TaNb2Co8Al [R3m] by DFT-LDA => calculated band gap 0.0 eV
SnSSe [Ima2], ordered Ima2 structure with 71% unlike-atom pairs by r2SCANh => calculated band gap 2.7 eV [lab value: SnSSe (alloy, P-3m1): band gap = 1.59 eV (nanostructure, diffuse reflectance)]
Ba2LaTaO6 [R-3] by r2SCANh (remark: doubtful: the cell's symmetry or starting geometry may have kept it from a lower structure) => calculated band gap 5.0 eV
LuScTa2O8 [P2], -0.75% biaxial strain parallel to (100) by r2SCANh => calculated band gap 5.6 eV
niobium(V) fluoride [P4/n] by EV93 => calculated band gap 5.3 eV
tetragonal spinel ZnV2O4, +1% biaxial strain parallel to (001) by SOGGA => calculated band gap 0.0 eV
C6H18N8O6Se2 [P-1] by HSE06+D3(BJ) => calculated band gap 3.8 eV
C17H15NO4 [P1] by DSH => calculated band gap 5.1 eV
Ba3Ge2Si2 [Immm], at 3 GPa by DFT (PBEsol) => calculated band gap 0.0 eV
MnB4 [Pnnm], +1.5% uniaxial strain along [001] by v2-sregTM => calculated band gap 0.0 eV
C14H6Br2O2 [P-1], at 2 GPa by r2SCANh => calculated band gap 1.9 eV
D019 Fe3Ge by HSE06 hybrid DFT => calculated band gap 0.0 eV